tetragonal GeMgNa2Te4 in I-42m, #121
functional: PBEsol
remark: without LO-TO splitting
ω_max(Γ): 262 cm-1

monoclinic BiSbSe2Te in P21/m, #11, under an applied pressure of 2 GPa
functional: rVV10
remark: without LO-TO splitting
ω_max(Γ): 176 cm-1
experiment: BiSbSe2Te (alloy, R-3m) at ambient pressure: highest zone-centre phonon = 186.6 cm⁻¹ (5 K, Raman)

orthorhombic antimony pentoxide in Fdd2, #43
functional: r2SCAN
remark: without LO-TO splitting
ω_max(Γ): 901 cm-1

tetragonal LaO8V2Y in I-4, #82, -3% biaxial (100) strain at constant perpendicular cell length
functional: PBEsol
remark: without LO-TO splitting
ω_max(Γ): 866 cm-1

tetragonal AlIr2Mo in P4/mmm, #123, with the lattice vectors of MoNi2Al
functional: LDA
remark: without LO-TO splitting
ω_max(Γ): 496 cm-1

trigonal Cd5HgSe4Te2 in P3m1, #156, +4.5% axial strain along [11-20] at fixed cross-section
functional: Stillinger-Weber (force field)
remark: without LO-TO splitting
ω_max(Γ): 241 cm-1

cubic GaRhRuTa in F-43m, #216, with the lattice vectors of ZrRuRhGa
functional: r2SCAN
remark: without LO-TO splitting
ω_max(Γ): 168 cm-1

Rh5CuAl4 in P4/mmm
functional: PET-OMat-S (machine-learned potential)
remark: without LO-TO splitting
ω_max(Γ): 384 cm-1

cubic BrK2O6Y in Fm-3m, #225
functional: MACE-MPA-0 (machine-learned potential)
remark: without LO-TO splitting
ω_max(Γ): 662 cm-1

rock-salt indium monotelluride
functional: PBEsol+SOC
remark: without LO-TO splitting
ω_max(Γ): 89 cm-1

Ti4Zn in I4/mmm, +2.4% biaxial strain in the (100) plane, other dimensions held
functional: PBEsol
remark: without LO-TO splitting
ω_max(Γ): 232 cm-1

rhombohedral Al4As3InN2 in R3m, #160, with the lattice vectors of InAl4N2P3
functional: r2SCAN
remark: without LO-TO splitting
ω_max(Γ): 756 cm-1

tetragonal Co2IrNb in P4/mmm, #123, -1.6% (110) biaxial strain
functional: HSE06
remark: without LO-TO splitting
ω_max(Γ): 282 cm-1

trigonal HgSeTeZn in P3m1, #156, -3% (001) biaxial strain
functional: Stillinger-Weber (force field)
remark: without LO-TO splitting
ω_max(Γ): 317 cm-1

tetragonal CsH2I4K in I422, #97, under an applied pressure of 0.5 GPa
functional: PBEsol
remark: without LO-TO splitting
ω_max(Γ): 921 cm-1

tetragonal BrF4I3Pb4 in I4mm, #107
functional: rVV10
remark: without LO-TO splitting
ω_max(Γ): 258 cm-1